α-tin monosulfide (Pnma) was studied in r²SCAN, where its unit-cell edge length b equals 3.957 Å and its cell parameter along the c axis equals 4.553 Å. In the lab, it shows a = 11.19, b = 3.98, c = 4.33 Å (295 K, synchrotron powder XRD, on the paper's own axes).
orthorhombic lithium gallium selenide was studied in PBE, where its unit-cell edge length b equals 8.333 Å and its cell parameter along the c axis equals 6.657 Å. Experimentally, LiGaSe2 (Pna21) has a = 6.832, b = 8.237, c = 6.535 Å (diffraction, on the paper's own axes).
Cs2Cd3Te4 (Ibam) was studied in HSE06, where its unit-cell edge length b equals 13.188 Å and its cell parameter along the c axis equals 15.800 Å. Experiment gives it a = 6.667, b = 13.01, c = 15.39 Å (diffraction, on the paper's own axes).
CsGdCdSe3 (Cmcm) was studied in r²SCAN, where its unit-cell edge length b equals 16.108 Å and its cell parameter along the c axis equals 11.238 Å. In experiments on it, a = 4.278, b = 15.832, c = 11.155 Å (153 K, diffraction, on the paper's own axes).
potassium lead chloride (KPb2Cl5) (P2_1/c) was studied in PBEsol (remark: it relaxed far from the starting structure), where its unit-cell edge length b equals 7.856 Å and its cell parameter along the c axis equals 12.454 Å.
monazite-type strontium chromate was studied in r²SCAN, where its unit-cell edge length b equals 7.393 Å and its lattice angle β equals 126.54 °. Experimentally, SrCrO4 (P21/c) has b = 7.375 Å (single crystal, single-crystal X-ray diffraction, on the paper's own axes).
Within HSE06, strontium hydroxide (Sr(OH)2) (Pnma) is found to have a unit-cell edge length b of 3.933 Å and a cell parameter along the c axis of 6.054 Å.
tricalcium tungstate (Ca3WO6) (P2_1/c) was studied in PBEsol, where its unit-cell edge length b equals 5.791 Å and its lattice angle β equals 124.45 °. As measured, Ca3WO6 (P21/c) has a = 5.54, b = 5.79 Å (powder XRD, on the paper's own axes).
monoclinic tungsten dioxide (P2_1/c) was studied in PBE, where its unit-cell edge length b equals 4.937 Å, its cell parameter along the c axis equals 5.709 Å and its lattice angle β equals 120.80 °. Experimentally, it has a = 5.557, b = 4.899 Å (single crystal, 104 K, synchrotron single-crystal X-ray diffraction, on the paper's own axes).
Within r²SCAN, YCd4O(BO3)3 (Cm) is found to have a unit-cell edge length b of 15.725 Å, a cell parameter along the c axis of 3.490 Å and a lattice angle β of 99.98 °.
Within PBEsol, thallium lead iodide (TlPbI3) (Cmcm) is found to have a unit-cell edge length b of 14.868 Å and a cell parameter along the c axis of 11.673 Å. In experiments on it, a = 4.622, b = 14.871, c = 11.814 Å (295 K, powder X-ray diffraction, on the paper's own axes).
strontium aluminate (SrAl2O4) (P2_1) was studied in r²SCAN, where its unit-cell edge length b equals 8.807 Å, its cell parameter along the c axis equals 8.448 Å and its lattice angle β equals 93.51 °. Measurements on it find a = 8.444, b = 8.822, c = 5.16 Å (298 K, powder diffraction, on the paper's own axes).
Within PBEsol, RhGe (Pnma) is found to have a unit-cell edge length b of 3.252 Å and a cell parameter along the c axis of 6.443 Å. Experimentally, RhGe (Pnma) has a = 5.7, b = 3.25, c = 6.48 Å (diffraction, on the paper's own axes).
Within PBEsol, cesium metavanadate (CsVO3) (Pbcm) is found to have a unit-cell edge length b of 12.161 Å and a cell parameter along the c axis of 5.770 Å. In the lab, it shows a = 5.393, b = 12.249, c = 5.786 Å (diffraction, on the paper's own axes).
Within PBE, B33 ZrNi (Cmcm) is found to have a unit-cell edge length b of 9.997 Å and a cell parameter along the c axis of 4.072 Å. In the lab, ZrNi (Cmcm) shows a = 3.268, b = 9.937, c = 4.101 Å (diffraction, on the paper's own axes).
crocoite (lead chromate) was studied in PBEsol, where its unit-cell edge length b equals 7.418 Å, its cell parameter along the c axis equals 8.680 Å and its lattice angle β equals 126.84 °. Experimentally, it has b = 7.434 Å (290 K, time-of-flight neutron powder diffraction, on the paper's own axes).
CsSmGeSe4 (P2_12_12_1) was studied in r²SCAN, where its unit-cell edge length b equals 7.145 Å and its cell parameter along the c axis equals 18.551 Å. Experiment gives CsSmGeSe4 (P212121) a = 6.707, b = 7.067, c = 18.334 Å (298 K, diffraction, on the paper's own axes).
Within r²SCAN, M'-yttrium tantalate (P2/c) is found to have a unit-cell edge length b of 5.463 Å, a cell parameter along the c axis of 5.304 Å and a lattice angle β of 96.50 °. In the lab, it shows b = 5.445 Å (powder, synchrotron X-ray diffraction, on the paper's own axes).
Within PBE, Sr4V2O4(Se2O5)(SeO3)4 (Fdd2) is found to have a unit-cell edge length b of 26.128 Å and a cell parameter along the c axis of 13.278 Å. In experiments on Sr4V2O4(Se2O5)(SeO3)4 (Fdd2), a = 12.158, b = 25.161 Å (single crystal, 296 K, single-crystal X-ray diffraction, on the paper's own axes).
Within PBE, parawollastonite-type cadmium metasilicate is found to have a unit-cell edge length b of 7.360 Å and a cell parameter along the c axis of 15.320 Å. Measurements on CdSiO3 (P21/c) find a = 6.946, b = 7.256, c = 15.07 Å (on the paper's own axes).
orthorhombic vanadium pentoxide (Pmmn) was studied in r²SCAN, where its unit-cell edge length b equals 11.523 Å and its cell parameter along the c axis equals 4.362 Å. Measurements on it find a = 3.545, b = 11.498, c = 4.345 Å (diffraction, on the paper's own axes).